Computed values

At the LAK level, Na₂CdPb (F4̄3m) shows a DOS within ~0.2 eV of EF of 0.141 states/eV per atom.
At the DFT (LDA) level, B2 FeRh (Pm3̄m) shows a DOS within ~0.2 eV of EF of 1.151 states/eV per atom, a mean Fermi velocity ⟨vF⟩ of 2.841 10⁵ m/s, a spin polarization P close to the Fermi level of -70.64 % and a maximum spin magnetic moment on a single atom of 3.126 Bohr magnetons. Measurements on it find an ordered moment of 3.3 μB (for Fe, in the antiferromagnetic phase, by neutron diffraction).
According to LDA (VWN), MoVS₄ (P6̄m2) has a DOS within ~0.2 eV of EF of 0.511 states/eV per atom and a maximum spin magnetic moment on a single atom of 0.000 Bohr magnetons.
At the DFT-PBEsol level, ZrVN₂ (P4/mmm) shows a DOS within ~0.2 eV of EF of 0.734 states/eV per atom, a mean Fermi velocity ⟨vF⟩ of 4.219 10⁵ m/s, a spin polarization P close to the Fermi level of 33.76 % and a maximum spin magnetic moment on a single atom of 0.723 Bohr magnetons.
According to DFT-PBE, rocksalt TiN (Fm3̄m) has a DOS within ~0.2 eV of EF of 0.423 states/eV per atom, a mean Fermi velocity ⟨vF⟩ of 7.047 10⁵ m/s, a shear modulus (VRH average) of 185.7 GPa, a VRH Young's modulus of 455.9 GPa, a single-crystal elastic constant C11 of 579.0 GPa and a single-crystal elastic constant C12 of 128.6 GPa. In the lab, it shows a shear modulus of 173 GPa (Brillouin scattering), a Young's modulus of 450 GPa (298 K), a C11 of 625 GPa (cubic) and a C12 of 171 GPa (cubic).
At the DFT-PBEsol level, PtAu₂CoSi₄ (Pm) (at the lattice parameters of PtPd₂CoSi₄) shows a DOS within ~0.2 eV of EF of 0.365 states/eV per atom.
According to DFT-PBEsol, CaWO₃ (Pm3̄m) (at 6 GPa) has a DOS within ~0.2 eV of EF of 0.308 states/eV per atom.
At the DFT-PBEsol level, PtNi₅ (P3̄m1) shows a DOS within ~0.2 eV of EF of 1.639 states/eV per atom, a spin polarization P close to the Fermi level of -77.17 % and a maximum spin magnetic moment on a single atom of 0.673 Bohr magnetons.
According to DFT-PBE, Hf₂CoPt₃Si₄ (P4̄m2) has a DOS within ~0.2 eV of EF of 0.550 states/eV per atom, a spin polarization P close to the Fermi level of 0.85 % and a maximum spin magnetic moment on a single atom of 0.654 Bohr magnetons.
At the DFT-PBEsol level, TiWC (P3m1) (biaxial ε∥ = +1%, (101̄0) plane) shows a DOS within ~0.2 eV of EF of 0.328 states/eV per atom, a mean Fermi velocity ⟨vF⟩ of 2.213 10⁵ m/s, an E(ε) − E(0) of 3.467 meV atom⁻¹ and a direction-averaged in-plane stress σip (positive for tension) of 4.577 GPa.
According to WC, Ru₃Ir (Pmm2) (biaxial ε∥ = +0.75%, (010) plane) has a DOS within ~0.2 eV of EF of 0.826 states/eV per atom and a mean Fermi velocity ⟨vF⟩ of 5.710 10⁵ m/s.
According to DFT-PBE, AuMnSi (F4̄3m) has a DOS within ~0.2 eV of EF of 0.210 states/eV per atom, a mean Fermi velocity ⟨vF⟩ of 9.461 10⁵ m/s, a spin polarization P close to the Fermi level of 93.50 % and a maximum spin magnetic moment on a single atom of 3.857 Bohr magnetons.
According to DFT (LDA), Pt2InP (Pmn21) (-2% uniaxial strain along [001]) has a DOS within ~0.2 eV of EF of 0.323 states/eV per atom.
At the DFT-PBEsol level, a sheet of TiSnSSe3 (+2% uniaxial strain along a shortest lattice vector) shows a DOS within ~0.2 eV of EF of 0.231 states/eV per atom, an E(ε) − E(0) of 2.505 meV atom⁻¹ and an in-plane uniaxial stress (+ tensile, − compressive) of 1.068 N/m.
According to DFT-r2SCAN, ZrTiSi4 (F222) (-0.8% biaxial strain in the (010) plane) has a DOS within ~0.2 eV of EF of 0.328 states/eV per atom, an E(ε) − E(0) of 2.647 meV atom⁻¹ and a direction-averaged in-plane stress σip (positive for tension) of -3.403 GPa.
At the RPBE level, NiMg (Pm3̄m) shows a DOS within ~0.2 eV of EF of 0.587 states/eV per atom.
At the PBE+D3(BJ) level, ZrTe₂ (P3̄m1) ((0001) biaxial strain, ε∥ = +1%, ε⊥ = 0) shows a DOS within ~0.2 eV of EF of 0.323 states/eV per atom, a mean Fermi velocity ⟨vF⟩ of 5.141 10⁵ m/s, an E(ε) − E(0) of 1.306 meV atom⁻¹ and a direction-averaged in-plane stress σip (positive for tension) of 0.909 GPa.
According to DFT-r2SCAN, TiHfCN (P4/mmm) ((001) biaxial strain, ε∥ = +1.5%, ε⊥ = 0) has a DOS within ~0.2 eV of EF of 0.286 states/eV per atom and a mean Fermi velocity ⟨vF⟩ of 6.890 10⁵ m/s.
At the DFT-r2SCAN level, 2H-TaS₂ (P6₃/mmc) shows a DOS within ~0.2 eV of EF of 0.723 states/eV per atom.
According to DFT-PBEsol, Ti₂VC₃ (Immm) (biaxial ε∥ = +0.5%, (100) plane) has a DOS within ~0.2 eV of EF of 0.333 states/eV per atom, an E(ε) − E(0) of 0.865 meV atom⁻¹ and a direction-averaged in-plane stress σip (positive for tension) of 3.088 GPa.
According to DFT-r2SCAN, Ru₃Ni (P6̄m2) has a DOS within ~0.2 eV of EF of 0.924 states/eV per atom, a mean Fermi velocity ⟨vF⟩ of 4.390 10⁵ m/s, a shear modulus (VRH average) of 152.3 GPa, a VRH Young's modulus of 390.7 GPa, a single-crystal elastic constant C11 of 533.2 GPa and a single-crystal elastic constant C12 of 194.6 GPa.
According to DFT-PBE, TaNb2WSi4 (R3m) has a DOS within ~0.2 eV of EF of 0.508 states/eV per atom.
At the DFT-PBEsol level, Mo7W (Im-3m) (-2% uniaxial strain along [001]) (remark: doubtful) shows a DOS within ~0.2 eV of EF of 0.558 states/eV per atom.
According to DFT-PBE, InGa₃AsSb₃ (R3m) (remark: doubtful) has a DOS within ~0.2 eV of EF of 0.029 states/eV per atom.
At the AM05 level, HfVO4 (Cmmm) (+3% biaxial strain in the (001) plane, other dimensions held) shows a DOS within ~0.2 eV of EF of 0.650 states/eV per atom, a spin polarization P close to the Fermi level of 100 % and a maximum spin magnetic moment on a single atom of 1.026 Bohr magnetons.
According to GFN1-xTB (tight binding), WTiS₂Se₂ (P3m1) (at 6 GPa) has a DOS within ~0.2 eV of EF of 0.576 states/eV per atom.
According to BLYP, Mo₃Ru₅ (Pmm2) has a DOS within ~0.2 eV of EF of 1.042 states/eV per atom.
According to PBE+D3(BJ), AgCu₂In (P3m1) (remark: doubtful) has a DOS within ~0.2 eV of EF of 0.279 states/eV per atom.
At the DFT-PBE level, CaHfPd₄P₄ (C2/m) (-1% strain applied along the [010] axis) shows a DOS within ~0.2 eV of EF of 0.305 states/eV per atom, an E(ε) − E(0) of 0.644 meV atom⁻¹ and a uniaxial stress σ (positive in tension) of -1.226 GPa.
According to DFT-r2SCAN, RuO₂ (P4₂/mnm) (biaxial ε∥ = +2.4%, (001) plane) has a DOS within ~0.2 eV of EF of 0.585 states/eV per atom.
At the DFT-PBE level, WMoO₅ (Amm2) (biaxial ε∥ = -0.5%, (100) plane) shows a DOS within ~0.2 eV of EF of 0.335 states/eV per atom, an E(ε) − E(0) of 1.366 meV atom⁻¹ and a direction-averaged in-plane stress σip (positive for tension) of -2.876 GPa.
According to DFT-PBE, Pt₂CuAl (P4/mmm) (+3.6% [001] uniaxial strain, lateral dimensions fixed) has a DOS within ~0.2 eV of EF of 0.221 states/eV per atom.